{"formula": "MgSiO3", "sg": "R3c", "case": "neutral Si-on-Mg antisite, 40-atom cell", "xc": "PBE0", "computed HOMO-LUMO gap [eV]": 4.359}
{"formula": "CrSi2-type Ge2Nb", "xc": "GGA-PBE", "B0 [GPa]": 143}
{"formula": "orthorhombic AuGe8Pt", "sg": "C222", "xc": "PET-OMat-S (machine-learned potential)", "B0 [GPa]": 73}
{"formula": "monoclinic ordered YSc0.5In0.5N2", "sg": "Cm", "case": "(010)-oriented surface, 5.1 Å thin film", "xc": "GGA-PBE", "γ_surf [J m⁻²]": 2.18}
{"formula": "trigonal ordered Mg0.5Zn0.5O", "sg": "P3m1", "xc": "LDA", "computed minimum direct band gap [eV]": 1.614, "experiment": "Mg0.5Zn0.5O (alloy, P63mc): band gap = 4.5 eV (film)"}
{"formula": "rhombohedral ordered Mg0.8Zn0.2O", "sg": "R-3m", "case": "neutral Zn_Mg (site 2 of 2), pure-element reservoirs, 40-atom supercell", "xc": "SevenNet-0 (machine-learned potential)", "energy of formation [eV]": 2.71}
{"formula": "O2V", "case": "(100) slab, thickness ≈ 9 Å", "xc": "PBEsol+U", "total magnetic moment per atom [μB per atom]": 0.33}
{"formula": "monoclinic AlInS3", "sg": "Cm", "xc": "PET-OMAD-S (machine-learned potential)", "atomic volume [A^3/atom]": 20.7}
{"formula": "CGeTi2 MAX phase", "sg": "P63/mmc", "case": "Al_Ge, x_Al = 25%", "xc": "GGA-PBE", "density of states within about 0.4 eV of the Fermi energy [states/eV per atom]": 0.409}
{"formula": "trigonal SSeSn", "sg": "P3m1", "case": "freestanding sheet, 3L", "xc": "optB88-vdW", "cleaving energy [J m⁻²]": 0.37}
{"formula": "monoclinic CuNaO2", "sg": "C2/m", "case": "(100)-oriented surface, 5.7 Å thin film", "xc": "PBE+U", "remark": "doubtful: it includes the strain energy of another functional's geometry", "γ_surf [J m⁻²]": 0.33}
{"formula": "GeSi2", "sg": "P3m1", "case": "(11-20) surface, 5.8 Å film, hydrogen-capped", "xc": "HSEsol", "computed minimum direct band gap [eV]": 2.125}
{"formula": "orthorhombic HfO4Sn", "sg": "Cmmm", "xc": "PBE0@PBE", "computed E_gap [eV]": 4.65}
{"formula": "trigonal GeSeSn2Te2", "sg": "P3m1", "case": "(11-20)-oriented surface, 4.3 Å thin film", "xc": "PET-OMAD-S (machine-learned potential)", "γ_surf [J m⁻²]": 0.25}
{"formula": "rhombohedral InSe", "sg": "R3m", "case": "freestanding sheet, 1 layer thick", "xc": "optB88-vdW", "valence band maximum below the vacuum level [eV]": 6.24}
{"formula": "monoclinic MgO6SnZn4", "sg": "Cm", "xc": "rSCAN", "remark": "doubtful: it includes the strain energy of another functional's geometry", "ΔEf [eV/atom]": -1.66}
{"formula": "monoclinic O2Si", "sg": "P21", "case": "(100)-oriented surface, 8.7 Å thin film", "xc": "revTPSS", "computed E_gap [eV]": 5.49, "experiment": "bulk O2Si (phase not stated): band gap = 8.6 eV"}
{"formula": "Pb3Se2Te", "sg": "C2/m", "xc": "LDA", "a-axis lattice constant [Å]": 18.99, "unit-cell parameter b [Å]": 4.353, "unit-cell edge length c [Å]": 8.699, "lattice parameter β (conventional cell) [deg]": 103.4}
{"formula": "InNTi2 MAX phase", "case": "C_N, substituted fraction x = 1/8", "xc": "GGA-PBE", "remark": "doubtful: it includes the strain energy of another functional's geometry", "substitution energy [eV]": 1.60}
{"formula": "orthorhombic Cl4MnNa2", "sg": "Pbam", "xc": "r²SCAN", "maximum spin magnetic moment on a single atom [Bohr magnetons]": 4.404}
{"formula": "trigonal AgCaGaSb2", "sg": "P3m1", "case": "(11-20)-oriented surface, 9.1 Å thin film", "xc": "GGA-PBEsol", "γ_surf [J m⁻²]": 0.47}
{"formula": "rhombohedral Co3RuSi4", "sg": "R3", "case": "As_Si (next to 6 Co, 1 Ru and 6 Si), substituted fraction x = 1/16", "xc": "GGA-PBEsol", "a-axis lattice constant [Å]": 6.336, "unit-cell edge length c [Å]": 7.811, "mean dopant-site bond length (CN = 13) [Å]": 2.616, "per-atom volume change ΔV/V0 [%]": 0.742}
{"formula": "monoclinic IrPtSi2", "sg": "Cm", "case": "neutral V_Pt (site 3 of 3), pure-element reservoirs, 32-atom supercell", "xc": "GGA-PBEsol", "energy of formation [eV]": 2.40}
{"formula": "hexagonal Pt2Si3", "sg": "P63/mmc", "case": "neutral Pt_Si (6-fold site), periodic cell with 30 atoms", "xc": "r2SCAN+rVV10", "density of states within about 0.4 eV of the Fermi energy [states/eV per atom]": 0.283}